The (001) surface of B20 NiSi [P213] (8.9 Å film) was studied in r2SCAN+rVV10, where its WF equals 4.9 eV. As measured, NiSi (Pnma) has a work function of 4.82 eV.

a (001)-oriented anatase-type zirconium(IV) oxide surface (film thickness 8.1 Å) was studied in DFT-PBE, where its E_vac − E_VBM equals 5.9 eV.

Within PET-MAD-S 1.6 (machine-learned potential), monoclinic Al6P3SbAs2 [Pm] is found to have an enthalpy of formation of -0.6 eV/atom.

Within DFT-PBE, In_As^× (site 2 of 5) in monoclinic In2Ga2AlAs5 [Cm] (supercell size: 30 atoms, reference: pure elements) (remark: doubtful: it includes the strain energy of another functional's geometry) is found to have an E_f of 2.3 eV.

The (100) surface of Fe2SeTe [Pmmn] (5.8 Å film) was studied in vdW-DF-cx, where its calculated bandgap energy equals 0.0 eV.

Within DFT-PBE, BaSrSnTiO6 [Pmm2] is found to have an average high-frequency dielectric constant of 4.915 and a n_avg (long-wavelength limit, mean over directions) of 2.217.

Within DFT-PBE, a (110)-oriented orthorhombic MoReS2Te2 surface [Imm2] (film thickness 15.3 Å) is found to have a WF of 4.6 eV.

Within DFT-PBE, Ag_Cu in fcc copper (with 12.5% silver) (remark: doubtful: the k-mesh, or the interpolation on it, may be too coarse) is found to have a density of states within about 0.4 eV of the Fermi energy of 0.324 states/eV per atom.

a (11-20)-oriented rhombohedral Ga4AlP2As3 surface [R3m] (film thickness 5.9 Å) was studied in DFT-PBEsol, where its specific surface energy equals 0.8 J m⁻².

trigonal PdNiSi [P31m] was studied in DFT (r2SCAN), where its density of states within about 0.4 eV of the Fermi energy equals 0.265 states/eV per atom.

The (110) surface of CsRbSnBr6 [F-43m] (7.9 Å film) was studied in DFT-PBE, where its E_vac − E_VBM equals 6.6 eV.

Within PET-MAD-S 1.6+D3(BJ) (machine-learned potential), V_Se^× (3-fold site) in monoclinic Sb6SSe4Te4 [Cm] (supercell size: 30 atoms, reference: pure elements) is found to have an E_f of 1.7 eV.

Within DFT (LDA), the (110) surface of zinc-blende GaP [F-43m] (15.6 Å film) is found to have an E_vac − E_VBM of 5.4 eV. When it is measured, the ionisation energy is 6.01 eV ((110) face).

Within optB88-vdW, a sheet of PtPBr [P3m1] (5 layers) (remark: doubtful) is found to have an E_vac − E_VBM of 5.2 eV.

Within DFT-PBEsol, In2O3 [Pbcn] is found to have an a of 7.957 Å, a lattice parameter b of 5.509 Å, a c lattice constant of 5.596 Å, a density of 7.519 g/cc, an average nearest-neighbor distance ⟨dNN⟩ of 2.138 Å and a separation of the closest pair of atoms of 2.132 Å. When it is measured, a = 7.929, b = 5.482, c = 5.59 Å (powder, on the paper's own axes). When In2O3 (bcc, Ia-3) is measured, the density is 7.18 g/cm³.

Within DFT-PBEsol, Fe2PtPd [Pmmm] is found to have an enthalpy of formation of -0.1 eV/atom.

a (010)-oriented orthorhombic WMo surface [Cmmm] (film thickness 13.4 Å) was studied in DFT-PBEsol, where its WF equals 4.8 eV.

triclinic Hf4AgZnAl2Ga4 [P-1] was studied in DFT-PBEsol, where its average bond length from Ga to its 6 closest atoms equals 2.615 Å.

a (001)-oriented tetragonal AuNiSn surface [I4/mmm] (film thickness 6.3 Å) was studied in DFT (r2SCAN), where its specific surface energy equals 0.7 J m⁻².

V_Al^× in tetragonal Al2Au [I4/mcm] (24-atom supercell, Au-rich conditions) was studied in DFT-PBEsol, where its E_f equals 0.8 eV.

V substituting for W in WMoS4 [P-6m2] (1 in 4) was studied in DFT-PBEsol (remark: doubtful: it includes the strain energy of another functional's geometry), where its substitution energy equals -0.1 eV.

Within PET-OMAD-S (machine-learned potential), trigonal Au3AgIn [P3m1] is found to have a volume per atom of 20 A^3/atom.

CsSnI2Br perovskite [P4/mmm] was studied in DFT-PBEsol, where its Debye characteristic temperature from elastic data equals 130.7 K.

Within BLYP, substitutional vanadium on the tantalum site in monoclinic TaNbO5 [P2/m] (1/4 substitution) (remark: doubtful: it includes the strain energy of another functional's geometry) is found to have a substitution energy of 2.8 eV.